Experiment gives unstrained Al2SiO5 (andalusite, Pnnm) a band gap of 9.2 eV (300 K, normal-incidence specular reflectance). andalusite (Al2SiO5) ((001) in-plane biaxial strain of -2.25%) was studied in mBJ, where its calculated min. direct gap equals 7.163 eV. Within optB88-vdW, WMo3Se5Te3 in P3m1 is found to have a calculated min. direct gap of 0.247 eV. Within HSE06@PBE, Y2InGaS6 in P-6m2 is found to have a calculated min. direct gap of 1.262 eV. ScGaSi2O7 in C2 (5 GPa) was studied in DFT (PBE), where its calculated min. direct gap equals 4.393 eV. Within HSE06 hybrid DFT, In2PAs in Pmm2 is found to have a calculated min. direct gap of 0.640 eV. Within DFT (PBEsol), Be4SeTe3 in P-4m2 is found to have a calculated min. direct gap of 1.734 eV. MgI2 in R-3m was studied in DFT-LDA, where its calculated min. direct gap equals 3.498 eV. Within revTPSS, Pb2SnTiO6 in Amm2 is found to have a calculated min. direct gap of 2.067 eV. W2MoS3Se3 in Cm (biaxially strained by +1.6% in the (001) plane, cell otherwise fixed) was studied in PBE+D3(BJ), where its calculated min. direct gap equals 1.462 eV. Experiment gives SbNa3 (hexagonal, Na3As type, P63/mmc) a band gap of 1.1 eV (n-type). cubic SbNa3 was studied in r2SCAN meta-GGA, where its calculated min. direct gap equals 1.180 eV. ZrSSe in P3m1 ([11-20] axis strained by +2.4%, remaining dimensions unchanged) was studied in GW (G₀W₀@PBE), where its calculated min. direct gap equals 1.854 eV. Cu2CdSnO4 in C2/m ((100) in-plane biaxial strain of -3.6%) was studied in GLLB-SC, where its calculated min. direct gap equals 1.562 eV. Experimentally, FeSi (P213) has a smallest direct gap of 0.07 eV (cubic FeSi (B20), single crystal, 7 K, spectroscopic ellipsometry). B20 FeSi was studied in r2SCAN meta-GGA, where its calculated min. direct gap equals 0.336 eV. LaPbAlTiO6 in F-43m (+3% [001] uniaxial strain) was studied in revPBE, where its calculated min. direct gap equals 2.630 eV. Tl3PBr6 in Fm-3m (1.5 GPa) was studied in DFT (PBE), where its calculated min. direct gap equals 0.276 eV. Ga4PAsSb2 in I-4 was studied in HSE06@PBE, where its calculated min. direct gap equals 1.465 eV.